According to DFT (PBE), Ti2Pt2AlP (R3m) has a lattice constant a of 4.189 Å and a lattice constant c of 20.64 Å. According to DFT (PBEsol), Sb on the Si site in FeB-type TiSi (25% Sb) has a lattice constant a of 6.694 Å, a lattice constant b of 3.720 Å, a lattice constant c of 5.080 Å, a mean distance from the doped site to its 9 nearest neighbours of 2.744 Å and a change in volume per atom of 9.090 %. At the DFT (PBEsol) level, NaHgH3 (Pm-3m, no. 221) shows a lattice constant a of 3.935 Å, a density of 6.174 g/cm³, a mean distance to the nearest neighbour of 2.131 Å and a mean distance from Hg to its 6 nearest neighbours of 1.968 Å. According to DFT (PBE), Pb2SO5 (C2/m) has a lattice constant a of 14.00 Å, a lattice constant b of 5.802 Å, a lattice constant c of 7.196 Å, a density of 6.583 g/cm³, a mean distance to the nearest neighbour of 1.810 Å and a β of the conventional cell of 114.7 °. In experiments on it, a = 13.746, b = 5.696, c = 7.066 Å (on the paper's own axes) and the density is 6.92 g/cm³ (lanarkite, given as specific gravity). At the DFT (PBE) level, Ga on the Zn site (site 4 of 4) in MgZn4O5 (R3m, no. 160) (1 in 12) shows a lattice constant a of 3.282 Å, a lattice constant c of 40.00 Å, a mean distance from the doped site to its 4 nearest neighbours of 1.919 Å and a change in volume per atom of 0.707 %. At the DFT (PBE) level, Si on the B site in a sheet of BAs (1 in 16) shows a lattice constant a of 3.401 Å, a height between the outermost atoms of 1.178 Å, a mean distance from the doped site to its 3 nearest neighbours of 2.348 Å and a change in area per atom of 0.615 %. At the DFT-LDA level, In on the Si site (next to 4 Co) in CoNiSi4 (P4/nmm, no. 129) (1 in 32) shows a lattice constant a of 3.775 Å, a lattice constant c of 10.67 Å, a mean distance from the doped site to its 4 nearest neighbours of 2.459 Å and a change in volume per atom of 1.666 %. At the PBE+D3(BJ) level, TaWSe4 (P-6m2, no. 187) shows a lattice constant a of 3.353 Å and a lattice constant c of 12.69 Å.